DFT results

Formula, Space group, System, Method, Computed Eg (direct) [eV], lab value
elpasolite CLYC, -, at a pressure of 3 GPa, HSE06+D3(BJ), 6.294, Cs2LiYCl6 (Fm-3m) at ambient pressure: band gap = 7.5 eV (estimate from optical spectroscopy)
sodium germanate (Na2GeO3), Cmc21, +1.5% equibiaxial strain in (001), r2SCAN+D3(BJ), 3.910, -
tungsten dinitride (WN2), P-6m2, under uniaxial strain of +2% in the [1-100] direction, PBE, 1.407, -
In3AlAs4, Cm, -0.5% biaxial strain in the (001) plane, HSE06@PBE, 0.875, -
rock-salt sodium bromide, Fm-3m, -, GW (G₀W₀@LDA), 6.483, band gap = 7.4 eV
Hf4Ti2SiGeO16, P-4m2, -, rSCAN, 4.277, -
beta-germanium telluride, -, -, GW (G₀W₀@PBE), 0.550, -
ordered Ga1.5In0.5O3, Cm, -, PBE, 1.320, "Ga1.5In0.5O3 (alloy, monoclinic beta-Ga2O3 type (dominant), C2/m): band gap = 4.55 eV (film)"
I-gold(I) bromide, I41/amd, -, GW (G₀W₀@PBEsol), 2.367, -
rock-salt silver chloride, -, in the NaCl lattice, GW (G₀W₀@LDA), 4.336, "unstrained AgCl (Fm-3m): smallest direct gap = 5.1 eV (roughly, at an unstated temperature, from the absorption edge)"
In2B3N5, Fmm2, -, HSE06@PBE, 3.699, -
Zr2SnSrO6, P4/mmm, at a pressure of 4 GPa, PBE0@PBE, 4.917, -